BiSnSbS4 [I-4m2]
functional: PET-OMAD-S (machine-learned potential)
volume: 24 Å³ per atom

rutile TiO2 [P42/mnm]
functional: LDA
volume: 10 Å³ per atom
experiment: volume = 10.41 Å³/atom (diffraction)

V4C3N [Pm-3m]
functional: GGA-PBE
remark: doubtful: it includes the strain energy of another functional's geometry
energy of formation: -0.6 eV per atom

ZrSnO4 [C2]
functional: GGA-PBE
calculated smallest direct gap: 2.628 eV

Co5Ir5Ru2 [P3m1], -2.25% equibiaxial strain in (0001)
functional: GGA-PBEsol
spin polarisation near the Fermi level: 0.32 %
mean in-plane stress, positive in tension: -16.63 GPa

VTaLi2O6 [R-3]
functional: GGA-PBEsol
density: 5.809 g/cm³
mean distance to the nearest neighbour: 1.898 Å
lattice constant a: 5.020 Å
lattice constant c: 13.43 Å
mean distance from the V site to its 6 nearest neighbours: 1.865 Å

SrAl2NbO6 [P-3m1]
functional: MACE-MPA-0 (machine-learned potential)
volume: 12 Å³ per atom

tetragonal TiPbO3 [P4mm], +0.75% equibiaxial strain in (100)
functional: WC
lowest optical phonon at the zone centre (negative if imaginary): 71.63 cm⁻¹

Se [P3121]
functional: LDA
remark: doubtful: the gap is so narrow that the bands may be inverted
hole mass (harmonic mean over directions): 0.125 m_e
experiment: hole mass = 1.4 m_e (trigonal, density-of-states)

ordered AlP0.5As0.5 [P3m1], -4.5% equibiaxial strain in (11-20)
functional: PBE+D3(BJ)-ATM
mean electronic relative permittivity: 8.891
long-wavelength refractive index (mean over directions): 2.982

ordered Sn1.5Ge0.5C [P3m1], at a pressure of 2 GPa
functional: GGA-PBE
calculated band gap: 0.0 eV

BaSe3 [P-421m], +2.25% equibiaxial strain in (001)
functional: WC
remark: without LO-TO splitting
top optical phonon: 237 cm⁻¹

AlPS4 [I222], +2.4% biaxial strain in the (001) plane, other dimensions held
functional: LDA
energy relative to the unstrained cell: 6.112 meV/atom
mean in-plane stress, positive in tension: 1.745 GPa

ordered In0.75Ga0.25Se [I-42m], -1.5% [001] uniaxial strain
functional: r²SCAN
remark: doubtful: the gap is so narrow that the bands may be crossed or inverted
calculated band gap: 0.1 eV

LaLuO3 [R-3c]
functional: r²SCAN
lattice constant a: 5.971 Å
lattice constant c: 14.39 Å
density: 8.113 g/cm³
mean distance to the nearest neighbour: 2.226 Å

Ti4SiAl3 [Cmmm]
functional: PET-OMAD-S (machine-learned potential)
lowest optical phonon at the zone centre (negative if imaginary): 127.9 cm⁻¹

IrCo3Si4 [Pm]
functional: LDA
calculated band gap: 0.0 eV

ZrVSi4 [P2]
functional: LAK
density of states within about 0.4 eV of the Fermi level: 0.316 states/eV per atom

BaMn2As2 [I4/mmm], at 20 GPa
functional: GGA-PBEsol
density: 8.017 g/cm³
mean distance to the nearest neighbour: 2.454 Å
mean distance from the Mn site to its 4 nearest neighbours: 2.295 Å

AlSc2As3 [P-6m2]
functional: GGA-PBEsol
energy of formation: -0.9 eV per atom

CuNiIrRu [Pmm2], -1% [100] uniaxial strain
functional: PET-OMat-S (machine-learned potential)
volume: 13 Å³ per atom

Ga [I-43d], +1.6% uniaxial strain along [111], other dimensions held
functional: GGA-PBEsol
density of states within about 0.2 eV of the Fermi level: 0.408 states/eV per atom
energy relative to the unstrained cell: 1.068 meV/atom
uniaxial stress, positive in tension: 1.287 GPa

ordered TiGe0.5Si1.5 [C2], -4.5% equibiaxial strain in (001)
functional: vdW-DF-cx
density of states within about 0.2 eV of the Fermi level: 0.372 states/eV per atom

InGa2AsSb2 [I-4m2]
functional: GGA-PBEsol
volume: 23 Å³ per atom